Simulation summary

1. monoclinic Bi₃NaS₄ (C2/m, No. 12): optB86b-vdW crystallographic density Dx 6.56 g cm⁻³, energy relative to the most stable decomposition products 119 meV/atom, Fermi-level density of states 0.40 per eV per atom
2. Bi4Ta6Nb13O13 (P4mm), gap: HSE06: Meep, on r²SCAN reticle-induced offset in best focus between two pitches 7.6 nm, photomask dense-line image contrast 94.2 %
3. trigonal Sr₉O₇ (P3̄m1, No. 164): phonons alone in PBEsol, at 300 K 300 K mean free path of conduction electrons 10.7 nm
4. cubic SF₇B (P2₁3, No. 198): rev-vdW-DF2 E_f -2.24 eV atom⁻¹ [experiment: SF7B (phase not stated): formation enthalpy = -2025 kJ/mol (298 K)]
5. monoclinic NiFeB₂ (102) surface (P2₁/m, No. 11): r²SCAN surface energy σ 2.30 J/m²
6. rhombohedral Ti₂CaO₂N₂ (R3̄m, No. 166): r²SCAN theoretical bandgap 1.13 eV
7. orthorhombic MgSeO₄ (Cmcm, No. 63): HSE06 theoretical direct band gap 5.57 eV, crystallographic density Dx 3.77 g cm⁻³, energy relative to the most stable decomposition products -57 meV/atom
8. rutile HfO₂: an optimally tuned hybrid (PBE-based, with a spin-orbit correction) theoretical Eg,dir − Eg,fund (OT hybrid functional) 0.00 eV
9. Cu2Ga2Se3S (C2): r²SCAN high-frequency dielectric constant ε∞ (r2SCAN) 8.91
10. cubic Sc₈Sb₇Te (Fm3̄m, No. 225), spin-orbit: if heavy: the Boltzmann equation for a metal (r²SCAN, scaled by Ziman's formula, with PBEsol's spin-orbit correction) Ziman resistivity ρe-ph at T = 77 K (r²SCAN plus SOC correction, if any) 2.63 μΩ-cm
11. tetragonal ULi₄O₅ (I4/m, No. 87): r²SCAN frequency of the highest optical mode at q = 0 neglecting LO–TO splitting 717 cm⁻¹, strength of the most intense infrared absorption line normalised to the summed strength of all lines 30 %, IR intensity of the strongest mode 2348 km/mol per formula unit, volume-normalised total infrared band strength 78.16 km/mol per Å³, position of the strongest IR band 585 cm⁻¹
12. rhombohedral Mg₅Sn₃C₂N₁₀ (R3̄m, No. 166): HSE06 theoretical direct band gap 3.60 eV
13. orthorhombic ZnSnN2 (Pna21): HSE06 theoretical bandgap 1.34 eV
14. cubic SrTiO3 (Pm-3m): r²SCANh E_f -3.48 eV atom⁻¹ [experiment: formation enthalpy = -1672.4 kJ/mol (298 K)]
15. tetragonal Cr₂CdTe₃ (I4̄m2, No. 119): r²SCAN+rVV10 atomic volume 31.4 Å³/atom
16. As2Se3 (C2/m): r²SCAN+rVV10 E_f -0.12 eV atom⁻¹ [experiment: As2Se3 (phase not stated): formation enthalpy = -102.51 kJ/mol (single crystal, 298.15 K)]
17. orthorhombic Ga₂AuIr₈Ta₉Ge₇ (Imm2, No. 44): r²SCAN highest principal lattice thermal conductivity (LTC) at 300 K from an r2SCAN phonon BTE calculation 23.97 W m⁻¹ K⁻¹
18. C16 Al₂Cu: r²SCAN+rVV10 bulk modulus K 117 GPa [experiment: bulk modulus = 113.4 GPa (4.2 K, ultrasonic pulse-echo)]
19. orthorhombic AlBe₃PSe₃ (Pmn2₁, No. 31): HSE06 E_f -0.87 eV atom⁻¹
20. orthorhombic PtSi₂ (Cmce, No. 64), without spin polarization: r²SCAN crystallographic density Dx 8.97 g cm⁻³, cohesive energy (E_coh) 5.40 eV atom⁻¹, Fermi-level density of states 0.179 per eV per atom
21. trigonal Ga₄Ge₂As₄H₅BrCl₄ (P3m1, No. 156), gap: HSE06, wavelength: 589, thickness: 500: r²SCAN with spin-orbit coupling, by independent particles and with the shift to HSE06's gap, at long wavelengths long-wavelength refractive index (IPA + SOC) 2.38, Δn(ω→0) (IPA+SOC) 0.425
22. rhombohedral InTe (R3m, No. 160): r²SCAN+rVV10 rigidity modulus 13 GPa, Young's modulus 34 GPa
23. hexagonal KGeAs (P6₃mc, No. 186): r²SCAN+rVV10 crystallographic density Dx 3.86 g cm⁻³, energy relative to the most stable decomposition products 25 meV/atom, cohesive energy (E_coh) 3.09 eV atom⁻¹
24. rhombohedral BiTe₄ (011̄5) surface (R3̄m, No. 166): r²SCAN+rVV10 vacuum work function 4.37 eV